At the LDA level, AlGaSb2 (space group Cm) (-1.6% axial strain in the [001] direction) shows a strain energy of 1.585 meV per atom and a σ_uniaxial (tensile > 0) of -1.082 GPa.
At the GGA-PBEsol level, Ba2Cd3Li2Sn3 (space group Cm) (-2.25% isotropic strain within the (100) plane) (remark: doubtful: the k-mesh, or the interpolation on it, may be too coarse) shows a longest Sn–neighbour distance in the first coordination sphere of 3.042 Å and an out-of-plane strain normal to (100) of 3.027 %.
At the rev-vdW-DF2 level, S2Ti (space group P-3m1) shows an average volume per atom of 19 Å3/atom. Experimentally, it has a volume of 18.96 Å³/atom (diffraction).
At the PET-OMat-S (machine-learned potential) level, N3Sc2Y (space group P-3m1) (remark: without LO-TO splitting) shows a highest phonon wavenumber at q = 0 (without LO–TO splitting) of 606 cm-1.
At the rev-vdW-DF2 level, Pd2SSe3 (space group P2_1) (remark: doubtful) shows an electronic DOS in a window of about ±0.4 eV centered on the Fermi energy of 0.222 states/eV per atom.
At the GGA-PBE level, ilmenite-type O3SnZn shows a ρ of 6.482 g/cc, a mean nearest-neighbor separation of 2.053 Å, a cell length a of 5.371 Å, a c of 14.28 Å and a d_min(Sn–any atom) of 2.068 Å. Experiment gives O3SnZn (R-3) a = 5.284, c = 14.091 Å (ilmenite, powder X-ray diffraction).
According to r²SCAN, MoN2W (space group Pmm2) (-1.5% axial strain in the [001] direction) has an electronic DOS in a window of about ±0.2 eV centered on the Fermi energy of 0.512 states/eV per atom and an average band velocity magnitude at E_F of 5.608 10⁵ m/s.
At the PET-OMat-S (machine-learned potential) level, Cd2SSe (space group C2/m) (+1.5% isotropic strain within the (100) plane) shows an average volume per atom of 23 Å3/atom.
At the PBE+rVV10L level, a sheet of ReMoS4 shows an electronic DOS in a window of about ±0.2 eV centered on the Fermi energy of 0.496 states/eV per atom.
At the SevenNet-0 (machine-learned potential) level, KO2Sb (space group R-3m) shows an average volume per atom of 17 Å3/atom.
According to MEAM (force field), Fe3Ni5 (space group Pmm2) (-0.5% isotropic strain within the (001) plane) has an average volume per atom of 11 Å3/atom.
At the GW (G0W0 from PBE) level, cinnabar-type HgSe (space group P3221) (+1% biaxial strain in the (0001) plane) shows a calculated lowest direct band-gap energy E_dir of 1.175 eV. In experiments on unstrained HgSe (F-43m), the band gap is 0.0 eV (zero-gap material).
At the GGA-PBEsol level, NbO6Pb2Sc (space group Amm2) (under biaxial strain of +2% in the (001) plane, other dimensions fixed) shows a calculated lowest direct band-gap energy E_dir of 2.766 eV. As measured, unstrained NbO6Pb2Sc (alloy, Pm-3m) has a band gap of 3.2 eV (optical absorption edge).
According to GGA-PBE, Cd3Mg3S5Se (space group P3m1) (sheared by +4.5% between the [1-100] and [11-20] axes) has a calculated lowest direct band-gap energy E_dir of 1.558 eV.
At the GGA-PBE level, layered hexagonal NSc (remark: doubtful) shows a mean electronic dielectric constant ε_∞ of 7.880 and a static refractive index n(0) averaged over directions of 2.807. Experimentally, NSc (Fm-3m) has an electronic permittivity of 8.3 (film, spectroscopic ellipsometry) and a refractive index of 2.46.
According to GW (G0W0 from PBEsol), gamma-MgH2 (space group Pbcn) has a calculated band gap E_g of 5.5 eV.
According to PBE+D3(BJ), Cl3Zr (space group P6_3/mcm) (-0.75% axial strain in the [1-100] direction) (remark: doubtful) has an electronic DOS in a window of about ±0.2 eV centered on the Fermi energy of 0.385 states/eV per atom.
According to PBE+D3(BJ), Mg2O4Si (space group C2/m) (7.5 GPa) (remark: doubtful: it includes the strain energy of another functional's geometry) has an enthalpy with the Pnma phase taken as zero of 246.3 meV per atom.
According to GGA-PBEsol, Al5Ni (space group R-3c) has a ρ of 3.641 g/cc, a mean nearest-neighbor separation of 2.694 Å, a cell length a of 4.685 Å, a c of 27.87 Å and an average Ni-site bond length (12 nearest neighbors) of 2.748 Å.
At the MACE-MPA-0 (machine-learned potential) level, TiVMn (space group Imma) (remark: without LO-TO splitting) shows a highest phonon wavenumber at q = 0 (without LO–TO splitting) of 245 cm-1.
At the GGA-PBE level, KLaO6Zr2 (space group Amm2) shows a ρ of 5.224 g/cc, a mean nearest-neighbor separation of 2.195 Å, a cell length a of 8.380 Å, a b-axis length of 5.855 Å, a c of 5.915 Å and an average Zr-site bond length (6 nearest neighbors) of 2.101 Å.
According to LDA, BaCCo2N (space group Fmmm) (+1.5% isotropic strain within the (001) plane) has an electronic DOS in a window of about ±0.2 eV centered on the Fermi energy of 0.560 states/eV per atom.
At the LDA level, Al2O6ScY (space group I-42m) shows a harmonic mean of the directional hole effective masses of 1.032 m_0.
At the RPBE+U level, CuAlO2 (space group P4mm) shows an electronic DOS in a window of about ±0.2 eV centered on the Fermi energy of 0.135 states/eV per atom.